Formula	Symmetry	System	measured	Functional	Remark	Result
monoclinic ZnCd3Se2Te2	Cm	uniaxial strain ε = -3% along [001]	-	r2SCAN meta-GGA	-	first-shell Cd bond distance (max.) 2.825 angstrom; mean lateral strain ε_lat 1.053 %
zinc-blende CdS	F-43m	at 2 GPa	CdS (hawleyite, F-43m) at ambient pressure: refractive index = 2.5 (at 589 nm); CdS (zincblende, F-43m) at ambient pressure: electronic permittivity = 5.27	GGA-PBE	doubtful	one-third of the trace of the high-frequency dielectric tensor 6.201; mean long-wavelength refractive index 2.490
1T-TiTe2	P-3m1	-2.4% biaxial strain in the (0001) plane, other dimensions held	unstrained TiTe2 (P-3m1): band gap = 0 eV (metallic, no gap)	DFT-LDA	-	theoretical band-gap energy 0.00 eV
TlCl	Fm-3m	-	TlCl (Pm-3m): volume = 29.68 Å³/atom (diffraction)	PET-OMAD-S (machine-learned potential)	-	cell volume per atom 31.7 Å3/atom
hexagonal SbInS2	P-6m2	-	-	GGA-PBEsol	without LO-TO splitting	highest-frequency Γ mode without LO–TO splitting 282 cm⁻¹
monoclinic Zn2Cd4Se3Te3	Cm	-	-	GGA-PBE	-	effective mass of electrons 0.06 m0
Sn8SSe3Te4	C2/m	-	-	optB88-vdW	-	E_form -0.39 eV/atom
Zr2Ga3Al3	I-4m2	-0.8% biaxial strain in the (001) plane	-	GGA-PBEsol	-	out-of-plane strain normal to (001) 0.397 %
zinc-blende ZnS	-	-	-	PET-OMat-S (machine-learned potential)	-	energy per atom referenced to the P63mc structure -0.81 meV atom⁻¹
trigonal GeSi7C8	P3m1	-	-	RPBE	-	effective mass of electrons 0.34 m0
monoclinic Ga3Al3P2As4	Cm	-	-	GGA-PBEsol	-	cell volume per atom 21.9 Å3/atom
hexagonal In2PI	P-6m2	at a pressure of 1 GPa	-	rev-vdW-DF2	-	a-axis length 4.165 angstrom; lattice constant c 18.85 angstrom; D_calc 4.545 g/cm3; nearest-neighbor distance averaged over all atoms 2.803 angstrom
monoclinic Al2Ga2GeO8	Cm	uniaxial strain ε = -2% along [001]	-	SevenNet-l3i5 (machine-learned potential)	-	strain energy per atom 3.065 meV atom⁻¹; tension-positive uniaxial stress -4.575 GPa
tetragonal HgZnI4	P-4m2	biaxial ε∥ = -1.2%, (001) plane	-	HSE06@PBE	-	theoretical band-gap energy 2.51 eV
monoclinic GeSi2O6	C2	-	-	vdW-DF-C09	-	E_form -2.39 eV/atom
hexagonal SiC	P-6m2	-	SiC (8H, P63mc): band gap = 2.86 eV (indirect, exciton gap)	GGA-PBEsol	-	theoretical band-gap energy 1.76 eV